DFT results

Crystal  Space group  System  observed  Theory  Mean atomic volume [A^3/atom]
YMo2N5  P-1, #2  -  -  DFT (r2SCAN)  11.4
cubic Cs3Sb  Fm-3m  -  -  r2SCAN+rVV10  46.9
Cs4MnFe3O8  P21212  -  -  hybrid DFT (HSE06)  18.3
LaNb3Te3O18  P-3m1  -  -  DFT-PBEsol  13.8
Ca6TcO8  Fm-3m, #225  -  -  DFT (r2SCAN)  14.1
BaHgO2  I4/mcm, #140  -  BaHgO2 (P6322): volume 20.59 Å³/atom (diffraction)  DFT (r2SCAN)  18.7
Rh2ZrS5  C2/m, #12  -  -  r2SCAN+rVV10  17.4
Cr2Nb3N6  P63/mcm, #193  -  -  DFT (r2SCAN)  10.5
Ti4Te5  C2/c, #15  -  -  r2SCAN+rVV10  23.8
BaY2SnSe6  P-1, #2  -  -  DFT (r2SCAN)  33.6
SrPbTc2O6  R32  -  -  DFT (r2SCAN)  12.5
Ca2ScAsS2  I4/mmm, #139  -  -  r2SCAN+rVV10  21.9
SnGe2Sb  R-3m  -  -  r2SCAN+rVV10  28.5
Nb2SeS2  C2221  no spin  -  r2SCAN+rVV10  18.8
Ca2YFeO5  P63/mmc, #194  -  -  DFT (r2SCAN)  13.5
ZnGa2Se4  P-42c  -  -  hybrid DFT (HSE06)  24.5
K9Co7O16  P2, #3  -  -  r2SCAN+U  16.1
Sr3Y2P4  Pmc21, #26  -  -  DFT (r2SCAN)  27.1
FeAl4  Pmmn, #59  nonmagnetic calculation  -  DFT (r2SCAN)  15.0
AgGaSiO5  Pc, #7  -  -  DFT (r2SCAN)  14.7
YRhZnSi  Cmcm, #63  -  -  DFT (r2SCAN)  18.1
TaMoMn4  F-43m, #216  -  -  DFT (r2SCAN)  14.1
ZnMn2S3  Cmc21, #36  -  -  DFT (r2SCAN)  20.8
KBe4P3  P4/mmm  -  -  DFT (r2SCAN)  15.7
InGa3Se6  Pc  -  -  r2SCAN+rVV10  25.8
VMoF8  P-1, #2  -  -  r2SCAN+U+rVV10  12.6
iridium dinitride (IrN2)  Pa-3, #205  -  -  DFT (r2SCAN)  9.3
KCoO2  I-42d  -  KCoO2 (P4/nmm): volume 14.36 Å³/atom (diffraction)  r2SCAN+U  14.8
MgScN  P3m1  -  -  DFT (r2SCAN)  16.8
TiWS4  P312, #149  -  -  r2SCAN+rVV10  19.3
Cs7(CN)Br6  Cm, #8  -  -  DFT (r2SCAN)  37.5
Ba3MgTe4  P63/mmc  -  -  DFT (r2SCAN)  38.8